Simulation summary

| formula | symmetry | case | observed | functional | remark | result |
|---|---|---|---|---|---|---|
| Sr2ZrTiO6 | No. 38 | - | - | rigid-ion Morse (force field) | doubtful | modulus of rigidity (Hill average) 101.5 GPa; Young's modulus E in the Hill approximation 255.1 GPa; single-crystal elastic constant C11 337.5 GPa; single-crystal elastic constant C12 87.90 GPa; single-crystal elastic constant C13 96.52 GPa; single-crystal elastic constant C33 335.9 GPa |
| 2H-indium arsenide | - | - | InAs (F-43m): shear modulus 29.5 GPa (isotropic average of measured elastic constants), Young's modulus 74 GPa | DFT (PBE) | doubtful | modulus of rigidity (Hill average) 23.00 GPa; Young's modulus E in the Hill approximation 59.76 GPa; single-crystal elastic constant C11 81.70 GPa; single-crystal elastic constant C12 40.04 GPa; single-crystal elastic constant C13 25.61 GPa; single-crystal elastic constant C33 99.76 GPa |
| L12 NiPt3 | No. 221 | - | - | PET-OMat-S (machine-learned potential) | - | modulus of rigidity (Hill average) 74.72 GPa; Young's modulus E in the Hill approximation 201.7 GPa; single-crystal elastic constant C11 295.4 GPa; single-crystal elastic constant C12 188.0 GPa; single-crystal elastic constant C44 93.19 GPa; Poisson's ratio (Hill) 0.350 |
| Ca2Cl3Br | No. 187 | - | - | DFT (PBEsol) | - | modulus of rigidity (Hill average) 7.09 GPa; Young's modulus E in the Hill approximation 19.54 GPa; single-crystal elastic constant C11 32.39 GPa; single-crystal elastic constant C12 29.51 GPa; single-crystal elastic constant C13 2.79 GPa |
| CuAlTe2 | I-42d | - | - | PET-OMAD-S (machine-learned potential) | - | modulus of rigidity (Hill average) 21.28 GPa; Young's modulus E in the Hill approximation 56.70 GPa; single-crystal elastic constant C11 73.33 GPa; single-crystal elastic constant C12 47.12 GPa; single-crystal elastic constant C13 47.93 GPa; single-crystal elastic constant C33 73.74 GPa |
| Ga3NPAs | Cm | - | - | MACE-MPA-0 (machine-learned potential) | - | modulus of rigidity (Hill average) 34.73 GPa; Young's modulus E in the Hill approximation 89.98 GPa; Poisson's ratio (Hill) 0.295; empirically predicted hardness H_V 5.245 GPa; polycrystalline longitudinal elastic wave velocity v_l 4.927 km/s; polycrystalline transverse sound velocity 2.656 km/s |
| CdHgSe2 | P-4m2 | - | - | PET-OMAD-S (machine-learned potential) | - | modulus of rigidity (Hill average) 14.59 GPa; Young's modulus E in the Hill approximation 39.93 GPa; single-crystal elastic constant C11 75.65 GPa; single-crystal elastic constant C12 31.53 GPa; single-crystal elastic constant C13 45.33 GPa; single-crystal elastic constant C33 60.68 GPa |
| RbAu | Pm-3m | on the lattice of CsAu | - | DFT (PBE) | - | modulus of rigidity (Hill average) 5.63 GPa; Young's modulus E in the Hill approximation 13.14 GPa; single-crystal elastic constant C11 15.44 GPa; single-crystal elastic constant C12 2.16 GPa; single-crystal elastic constant C44 5.04 GPa |
| B2NP | R3m | - | - | SevenNet-0 (machine-learned potential) | - | modulus of rigidity (Hill average) 77.80 GPa; Young's modulus E in the Hill approximation 211.4 GPa; single-crystal elastic constant C11 379.0 GPa; single-crystal elastic constant C12 298.4 GPa; single-crystal elastic constant C13 96.68 GPa; single-crystal elastic constant C33 504.5 GPa |
| BaLiTeF | P4/nmm | - | - | SevenNet-l3i5 (machine-learned potential) | - | modulus of rigidity (Hill average) 16.41 GPa; Young's modulus E in the Hill approximation 42.02 GPa; single-crystal elastic constant C11 63.60 GPa; single-crystal elastic constant C12 14.46 GPa; single-crystal elastic constant C13 23.66 GPa; single-crystal elastic constant C33 39.69 GPa |
| GeSi3 | P2/m | - | - | DFT-LDA | - | modulus of rigidity (Hill average) 60.87 GPa; Young's modulus E in the Hill approximation 149.3 GPa; Poisson's ratio (Hill) 0.226; empirically predicted hardness H_V 9.191 GPa; polycrystalline longitudinal elastic wave velocity v_l 7.311 km/s |
| palladium (Pd) | No. 225 | - | shear modulus 48 GPa (fcc, 293 K), Young's modulus 113 GPa (291 K), C11 227 GPa (fcc, 300 K), C12 173 GPa (single crystal, 298 K), C44 71.7 GPa (single crystal), Poisson's ratio 0.39 (fcc) | PET-OMat-S (machine-learned potential) | - | modulus of rigidity (Hill average) 36.20 GPa; Young's modulus E in the Hill approximation 101.0 GPa; single-crystal elastic constant C11 178.4 GPa; single-crystal elastic constant C12 149.6 GPa; single-crystal elastic constant C44 65.79 GPa; Poisson's ratio (Hill) 0.394 |
| PtS2 | P-3m1 | - | - | optB88-vdW | - | modulus of rigidity (Hill average) 38.17 GPa; Young's modulus E in the Hill approximation 92.58 GPa; single-crystal elastic constant C11 204.7 GPa; single-crystal elastic constant C12 60.41 GPa; single-crystal elastic constant C13 29.24 GPa |
| BaHgO2 | No. 166 | - | - | SevenNet-l3i5 (machine-learned potential) | - | modulus of rigidity (Hill average) 9.09 GPa; Young's modulus E in the Hill approximation 25.33 GPa; single-crystal elastic constant C11 50.89 GPa; single-crystal elastic constant C12 21.11 GPa; single-crystal elastic constant C13 32.48 GPa; single-crystal elastic constant C33 112.9 GPa |
| In5GaN6 | Pmm2 | - | - | MACE-MPA-0 (machine-learned potential) | - | modulus of rigidity (Hill average) 51.90 GPa; Young's modulus E in the Hill approximation 135.9 GPa; Poisson's ratio (Hill) 0.310; empirically predicted hardness H_V 7.837 GPa; polycrystalline longitudinal elastic wave velocity v_l 5.356 km/s; polycrystalline transverse sound velocity 2.813 km/s |
| Sr4AlNbO8 | No. 12 | - | - | PET-MAD-S 1.6 (machine-learned potential) | - | modulus of rigidity (Hill average) 77.84 GPa; Young's modulus E in the Hill approximation 194.3 GPa |
| Sc4YInN6 | C2/m | - | - | PET-MAD-S 1.6 (machine-learned potential) | - | modulus of rigidity (Hill average) 129.6 GPa; Young's modulus E in the Hill approximation 314.1 GPa; Poisson's ratio (Hill) 0.212; polycrystalline longitudinal elastic wave velocity v_l 8.152 km/s; polycrystalline transverse sound velocity 4.929 km/s; elastic Debye temperature θ_D 706.0 K |
| TaNb2AsO10 | Pm | - | - | PET-OMat-S (machine-learned potential) | - | modulus of rigidity (Hill average) 19.44 GPa; Young's modulus E in the Hill approximation 45.53 GPa; Poisson's ratio (Hill) 0.171; polycrystalline longitudinal elastic wave velocity v_l 3.370 km/s; polycrystalline transverse sound velocity 2.123 km/s; elastic Debye temperature θ_D 273.0 K |
| B8N7P | Pm | - | - | PET-MAD-S 1.6 (machine-learned potential) | - | modulus of rigidity (Hill average) 312.2 GPa; Young's modulus E in the Hill approximation 707.7 GPa |
| Li5Cl4Br | No. 139 | - | - | PET-OMat-S (machine-learned potential) | - | modulus of rigidity (Hill average) 19.02 GPa; Young's modulus E in the Hill approximation 46.83 GPa; single-crystal elastic constant C11 57.76 GPa; single-crystal elastic constant C12 9.35 GPa; single-crystal elastic constant C13 20.00 GPa; single-crystal elastic constant C33 47.18 GPa |
| mercury telluride (HgTe) | No. 216 | - | shear modulus 14.6 GPa (290 K, Hill average from single-crystal stiffnesses), Young's modulus 39.4 GPa (290 K, Hill average from single-crystal stiffnesses), C11 53.86 GPa (single crystal, 290 K, ultrasonic), C12 38.1 GPa (zincblende, 290 K), C44 21.23 GPa (sphalerite, 300 K), Poisson's ratio 0.344 (isotropic average of measured elastic constants) | PET-OMat-S (machine-learned potential) | - | modulus of rigidity (Hill average) 17.60 GPa; Young's modulus E in the Hill approximation 45.36 GPa; single-crystal elastic constant C11 50.37 GPa; single-crystal elastic constant C12 28.53 GPa; single-crystal elastic constant C44 24.23 GPa; Poisson's ratio (Hill) 0.289 |
| In4PAsSb2 | No. 156 | - | - | DFT (PBEsol) | doubtful | modulus of rigidity (Hill average) 16.92 GPa; Young's modulus E in the Hill approximation 45.57 GPa; single-crystal elastic constant C11 69.77 GPa; single-crystal elastic constant C12 48.16 GPa; single-crystal elastic constant C13 27.77 GPa; single-crystal elastic constant C33 97.74 GPa |
| Ag4FCl3 | No. 123 | - | - | SevenNet-0 (machine-learned potential) | - | modulus of rigidity (Hill average) 4.13 GPa; Young's modulus E in the Hill approximation 11.91 GPa; single-crystal elastic constant C11 56.56 GPa; single-crystal elastic constant C12 44.02 GPa; single-crystal elastic constant C13 29.87 GPa; single-crystal elastic constant C33 29.31 GPa |
| ZrVMnOs | No. 216 | - | - | PET-OMat-S (machine-learned potential) | - | modulus of rigidity (Hill average) 78.07 GPa; Young's modulus E in the Hill approximation 208.1 GPa; single-crystal elastic constant C11 365.6 GPa; single-crystal elastic constant C12 127.9 GPa; single-crystal elastic constant C44 58.37 GPa; highest phonon frequency at q = 0 for the cell used in the calculation 317.5 cm-1 |
| TaNbN2 | P-6m2 | - | - | PET-OMat-S (machine-learned potential) | - | modulus of rigidity (Hill average) 216.0 GPa; Young's modulus E in the Hill approximation 531.8 GPa; single-crystal elastic constant C11 611.6 GPa; single-crystal elastic constant C12 190.6 GPa; single-crystal elastic constant C13 149.4 GPa; single-crystal elastic constant C33 770.1 GPa |
| HgCdSeTe | No. 160 | - | - | RPBE | doubtful | modulus of rigidity (Hill average) 11.74 GPa; Young's modulus E in the Hill approximation 31.79 GPa; single-crystal elastic constant C11 55.20 GPa; single-crystal elastic constant C12 28.94 GPa; single-crystal elastic constant C13 24.44 GPa; single-crystal elastic constant C33 60.49 GPa |
| purple plague (AuAl2) | No. 225 | in the AuGa2 lattice | - | MACE-MPA-0 (machine-learned potential) | - | modulus of rigidity (Hill average) 40.79 GPa; Young's modulus E in the Hill approximation 102.0 GPa; single-crystal elastic constant C11 110.6 GPa; single-crystal elastic constant C12 46.89 GPa; single-crystal elastic constant C44 48.12 GPa |
| CdSiN2 | No. 160 | - | - | PET-OMat-S+D3(BJ) (machine-learned potential) | - | modulus of rigidity (Hill average) 61.95 GPa; Young's modulus E in the Hill approximation 162.7 GPa; single-crystal elastic constant C11 219.6 GPa; single-crystal elastic constant C12 84.90 GPa; single-crystal elastic constant C13 88.95 GPa; single-crystal elastic constant C33 381.0 GPa |
| Ti3NbSi4 | No. 47 | - | - | PET-OMAD-S (machine-learned potential) | - | modulus of rigidity (Hill average) 52.06 GPa; Young's modulus E in the Hill approximation 138.9 GPa |
| Hf4S7Se | No. 160 | - | - | PET-MAD-S 1.6 (machine-learned potential) | - | modulus of rigidity (Hill average) 30.11 GPa; Young's modulus E in the Hill approximation 74.31 GPa; single-crystal elastic constant C11 89.14 GPa; single-crystal elastic constant C12 26.34 GPa; single-crystal elastic constant C13 22.34 GPa; single-crystal elastic constant C33 99.15 GPa |
| LuCo2GeSi | No. 107 | - | - | MACE-MPA-0 (machine-learned potential) | - | modulus of rigidity (Hill average) 67.46 GPa; Young's modulus E in the Hill approximation 174.5 GPa; single-crystal elastic constant C11 213.3 GPa; single-crystal elastic constant C12 88.39 GPa; single-crystal elastic constant C13 113.4 GPa; single-crystal elastic constant C33 214.4 GPa |
| ScInN2 | P4/mmm | - | - | DFT (PBEsol) | - | modulus of rigidity (Hill average) 120.9 GPa; Young's modulus E in the Hill approximation 300.3 GPa; single-crystal elastic constant C11 381.5 GPa; single-crystal elastic constant C12 82.41 GPa; single-crystal elastic constant C13 126.8 GPa |